Simulation summary

With rev-vdW-DF2, we obtain for Li2Co3F8 (space group R-3m) a volume of 11.5 Å³/atom.
Calculations on Zn3MgO4 (space group No. 8) (biaxial ε_∥ = +4.5%, (001) plane) with rigid-ion Morse (force field) yield a volume of 12.1 Å³/atom.
With SevenNet-l3i5 (machine-learned potential), we obtain for Ba2CsPI2 (space group No. 187) a volume of 46.0 Å³/atom.
With PBE+D3, we obtain for Ga2In3P4As (space group No. 160) a volume of 24.7 Å³/atom.
Calculations on Co2Mg (space group No. 194) ((11-20)-layered antiferromagnetic order) with LDA yield a volume of 11.8 Å³/atom.
Calculations on Ga2AlN3 (space group No. 44) (under 8 GPa pressure) with WC yield a volume of 10.8 Å³/atom.
Calculations on VHfSe4 (space group No. 7) with GGA-PBEsol yield a volume of 21.5 Å³/atom.
Calculations on α-GeTe (space group R3m) with GGA-PBEsol yield a volume of 26.2 Å³/atom. When GeTe (Fm-3m) is measured, the volume is 27.16 Å³/atom (diffraction).
Calculations on TiN (space group P63/mmc) with PET-MAD-S 1.6 (machine-learned potential) yield a volume of 9.5 Å³/atom. Experiment gives TiN (Fm-3m) a volume of 9.51 Å³/atom (diffraction).
With GGA-PBE, we obtain for CuSe (space group Fm-3m) a volume of 17.3 Å³/atom. When CuSe (P63/mmc) is measured, the volume is 19.31 Å³/atom (diffraction).
Calculations on Sn2Te3S (space group R-3m) with LDA yield a volume of 28.8 Å³/atom.
With LDA, we obtain for MgPbS2 (space group No. 160) (under 8 GPa pressure) a volume of 23.3 Å³/atom.